[r²SCAN] LaRh₂Al₉ in I4₁/amd: volume = 16.7 A^3/atom
[r²SCAN] ZnAl3 in R-3m: volume = 15.6 A^3/atom
[r²SCAN] Ni13Zn3 in Amm2: volume = 10.9 A^3/atom
[r2SCAN+U+rVV10] MnGaCl₅ in C2/c: volume = 25.9 A^3/atom
[r2SCAN+U+rVV10] Rb3CoCl5 in I4/mcm: volume = 29.3 A^3/atom
[r²SCAN] Sr₄CaFe₂O₆S₂ in P-4m2: volume = 16.9 A^3/atom
[r2SCAN+U] FrMnF₃ in R-3m: volume = 18.5 A^3/atom
[r²SCAN] RbLi₂Be₂F₇ in P2₁/c: volume = 12.4 A^3/atom
[r2SCAN+rVV10] Rb₂Y₂SnS₆ in C2/m: volume = 28.2 A^3/atom
[r2SCAN+rVV10] C20H24N6NiO4 in P-1: volume = 8.9 A^3/atom
[r²SCAN] Hf₂Zn₃In₃ in Pmmm: volume = 18.7 A^3/atom
[r²SCAN] RuSeS in P213: volume = 16.3 A^3/atom
[r²SCAN] La3Pt2Si3 in Cmcm: volume = 23.4 A^3/atom
[r²SCAN] Nb₅Ru₆In in P2/m: volume = 15.9 A^3/atom
[r²SCAN] K₃Tl₃PtO₈ in R-3m: volume = 16.2 A^3/atom
[r²SCAN] Cu3Au-type LiAu₃: volume = 16.3 A^3/atom [expt.: volume = 15.68 Å³/atom (diffraction)]
[r²SCAN] YIrGe₂ in Immm: volume = 18.9 A^3/atom
[r2SCAN+rVV10] C₃H₆S₄ in P2₁/c: volume = 12.0 A^3/atom [expt.: volume = 12.72 Å³/atom (294 K, diffraction)]
[r²SCAN] Mn4Pd5Zn in P4/mmm: volume = 14.6 A^3/atom
[r²SCAN] La₅Ge₃C in P6₃/mcm: volume = 27.4 A^3/atom
[r²SCAN] RbInH₂ in Cmcm: volume = 23.8 A^3/atom
[r²SCAN] SrMgCu2 in R-3m: volume = 22.9 A^3/atom
[r²SCAN] Co₅PtS₈ in F-43m: volume = 15.2 A^3/atom
[r²SCAN] LaPdPtAl in P-6m2: volume = 20.8 A^3/atom